{"compound": "Co8Si", "space_group": "I4/mmm", "method": "DFT (r2SCAN)", "magnetic moment [μB per atom]": 1.54}
{"compound": "SrCa2O3", "space_group": "P-3m1", "method": "DFT (r2SCAN)", "magnetic moment [μB per atom]": 0.00}
{"compound": "CaFeAl4", "space_group": "Pmma", "method": "DFT (r2SCAN)", "magnetic moment [μB per atom]": 0.00}
{"compound": "CaTaB4", "space_group": "Pbam", "method": "DFT (r2SCAN)", "magnetic moment [μB per atom]": 0.00}
{"compound": "ZrNbGa6", "space_group": "P4/mmm", "method": "DFT (r2SCAN)", "magnetic moment [μB per atom]": 0.00}
{"compound": "ZrPdAu2", "space_group": "Pmmn", "method": "DFT (r2SCAN)", "magnetic moment [μB per atom]": 0.00}
{"compound": "HfMnGe", "space_group": "Pnma", "method": "DFT (r2SCAN)", "magnetic moment [μB per atom]": 0.00}
{"compound": "CuGePSe", "space_group": "Pca21", "method": "DFT (r2SCAN)", "magnetic moment [μB per atom]": 0.00}
{"compound": "TbAl2Ge2", "space_group": "P-3m1", "method": "DFT (r2SCAN)", "remark": "4f moments left out", "magnetic moment [μB per atom]": 0.00}
{"compound": "Fe3Co3Si2", "space_group": "R3m", "method": "DFT (r2SCAN)", "magnetic moment [μB per atom]": 1.38, "measured": "Fe1.5Co1.5Si (alloy, Fm-3m): saturation moment per atom 1.405 μB (1.8 K, SQUID magnetometry)"}
{"compound": "CaAgSi2", "space_group": "P21/m", "method": "DFT (r2SCAN)", "magnetic moment [μB per atom]": 0.00}
{"compound": "La3CS2", "space_group": "Fddd", "method": "DFT (r2SCAN)", "magnetic moment [μB per atom]": 0.00}
{"compound": "Zr3NbC4", "space_group": "Pm-3m", "method": "DFT (r2SCAN)", "magnetic moment [μB per atom]": 0.00}
{"compound": "cubic perovskite BaMoO3", "space_group": "Pm-3m", "method": "DFT (r2SCAN)", "magnetic moment [μB per atom]": 0.00}
{"compound": "1T-NbTe2", "method": "r2SCAN+rVV10", "remark": "the magnetic order is undecided", "magnetic moment [μB per atom]": 0.00}
{"compound": "MnNi5", "space_group": "Cmmm", "method": "DFT (r2SCAN)", "magnetic moment [μB per atom]": 1.17}